GeNbO₈SiY [I4̄m2] / DFT-LDA / theoretical density 5.098 g/cm³ / mean nearest-neighbour distance 1.752 Å / a 6.663 Å / unit-cell edge length c 6.024 Å / mean distance between the yttrium site and the 8 closest atoms 2.271 Å
Cd₂SeTe₂Zn [P3m1], +0.75% biaxial strain in the (0001) plane / Stillinger-Weber (force field) / E_strained − E_unstrained 1.004 meV atom⁻¹ / average in-plane stress (tensile positive) 0.715 GPa
CsCl-type CuZr, +1% uniaxial strain along [110] / DFT (PBEsol) / average volume per atom 17 Å³ per atom
Na6PBi [R-3m], +1.2% biaxial strain in the (0001) plane / PBE+D3(BJ) / average volume per atom 24 Å³ per atom
elemental iron [Im3̄m], +1.6% biaxial strain in the (001) plane / EAM (force field) / average volume per atom 12 Å³ per atom; vs experiment: unstrained Fe (Im-3m): volume = 11.64 Å³/atom (10 K, diffraction)
Bi2TiScO6 [Amm2] / DFT (PBEsol) / E_form -2.2 eV atom⁻¹
Co₂PtRuSi₈ [P4/mmm] / DFT (PBE) / average DOS within approximately ±0.4 eV of the Fermi level 0.334 states/eV per atom
InN₃Sc₂ [P3̄m1], +1% biaxial strain in the (10-10) plane / DFT (r2SCAN) / unit-cell edge length c 15.80 Å / theoretical density 5.706 g/cm³ / mean nearest-neighbour distance 2.259 Å / minimum distance from N to its nearest neighbors 2.243 Å / longest center-to-vertex distance in the N coordination polyhedron 2.336 Å / lattice strain perpendicular to the (101̄0) planes -0.521 %
ordered CdSe₀.₂₅Te₀.₇₅ [C2/m] / DFT (r2SCAN) / E_form -0.4 eV atom⁻¹
ordered In₁.₅Al₀.₅AsBi [Cm] / PET-OMat-S (machine-learned potential) / average volume per atom 33 Å³ per atom
CaZn3S4 [Amm2] / PBEsol+D3 / electron band mass 0.19 m_0
cubic lanthanum(III) oxide [Ia3̄], +2.4% biaxial strain in the (111) plane / PET-MAD-S 1.6 (machine-learned potential) / E_strained − E_unstrained 10.43 meV atom⁻¹ / average in-plane stress (tensile positive) 3.723 GPa
yttrium orthoniobate [P4̄m2] / DFT (PBEsol) / lowest zone-center optical phonon frequency (negative if imaginary) -191.7 cm-1 / one-third of the trace of the high-frequency dielectric tensor 6.691 / mean long-wavelength refractive index 2.587 / Δn (n_e − n_o) -0.392
GeO₇SiY₂ [Cm], +1% biaxial strain in the (001) plane / DFT (PBEsol) / calculated band gap 4.4 eV
LaZn₂ [P6/mmm], at 2 GPa / DFT (PBE) / average DOS within approximately ±0.2 eV of the Fermi level 0.756 states/eV per atom / average v_F 4.345 10⁵ m/s
ordered Sr₀.₅Ca₀.₅TiO₃ [Fm3̄m] / DFT (r2SCAN) (remark: doubtful: it includes the strain energy of another functional's geometry) / E_form -3.4 eV atom⁻¹
ordered W₀.₅Mo₀.₅SeTe [P3m1] / DFT-LDA / calculated band gap 0.5 eV
Al₄AsN₃ [Cm] / DFT (PBEsol) / average DOS within approximately ±0.2 eV of the Fermi level 0.066 states/eV per atom
AlC₂Ta₃ MAX phase, +2% biaxial strain in the (0001) plane / DFT (PBE) / a 3.163 Å / unit-cell edge length c 18.99 Å / theoretical density 11.99 g/cm³ / mean nearest-neighbour distance 2.322 Å / minimum distance from Ta to its nearest neighbors 2.206 Å / longest center-to-vertex distance in the Ta coordination polyhedron 2.244 Å; vs experiment: unstrained AlC2Ta3 (MAX phase, P63/mmc): a = 3.09, c = 19.15 Å; unstrained AlC2Ta3 (P63/mmc): density = 12.2 g/cm³ (theoretical density from lattice parameters)
NiW₂ [Fm3̄m] / DFT (PBEsol) / average DOS within approximately ±0.2 eV of the Fermi level 1.219 states/eV per atom
PtPdRu2Si4 [Pm], on the lattice of PtPdNi2Si4 / DFT (PBE) / calculated band gap 0.0 eV
ordered W₀.₅Mo₀.₅S₂ [P6̄m2] / PBE0 / calculated direct gap E_g,dir 2.855 eV; vs experiment: W0.5Mo0.5S2 (alloy, P63/mmc): smallest direct gap = 1.85 eV (photoluminescence)
SSeZr, atomically thin sheet, on the lattice of SnSSe / DFT (PBEsol) / electron band mass 0.43 m_0
Ba2YNbO6 [Fm-3m], -1.5% biaxial strain in the (110) plane / DFT (PBE) / average volume per atom 15 Å³ per atom; vs experiment: unstrained Ba2YNbO6 (Fm-3m): volume = 14.99 Å³/atom (diffraction)